elemental barium-I, +2.4% uniaxial strain along [111]; optB86b-vdW; atomic volume: 59.6 Å3/atom [lab value: unstrained Ba (Im-3m): volume 62.50 Å³/atom (5 K, diffraction)]
HgBeS2 [No. 160], +1.2% uniaxial strain along [0001]; PBEsol; computed direct gap Eg,dir: 0.676 eV
B2PSb [No. 115], at 6 GPa; PBEsol; relative volume change: -4.090 %
antifluorite dimagnesium germanide [No. 225]; PBEsol; unit-cell parameter a: 6.359 Å; volumetric mass density: 3.131 g/cc; mean NN distance: 2.754 Å; mean interatomic distance between germanium and its 8 nearest neighbouring atoms: 2.754 Å [lab value: a = 6.38 Å (300 K), density 3.08 g/cm³ (antifluorite)]
B1 hafnium(III) nitride; PBEsol; volumetric mass density: 14.06 g/cc; mean NN distance: 2.248 Å; unit-cell parameter a: 4.497 Å; average N-site bond length (6 nearest neighbors): 2.248 Å [lab value: density 13.84 g/cm³ (cubic, theoretical), a = 4.5 Å (NaCl type)]
cubic titanium(IV) carbide; LDA; DOS near EF (about ±0.2 eV): 0.151 states/eV per atom; mean magnitude of the group velocity on the Fermi surface: 5.573 10⁵ m/s
TaWMoC2 [R3m]; r2SCAN; formation enthalpy: -0.15 eV per atom
ε-titanium(II) hydride, +1.12% shear strain between [001] and [110]; PBEsol; DOS near EF (about ±0.2 eV): 0.377 states/eV per atom; mean magnitude of the group velocity on the Fermi surface: 2.493 10⁵ m/s; direction-averaged Drude plasma frequency: 3.119 eV; direction-averaged ρλ: 15.62 10⁻¹⁶ Ω m²; strain energy per atom: 0.037 meV per atom; shearing stress (τ): 0.196 GPa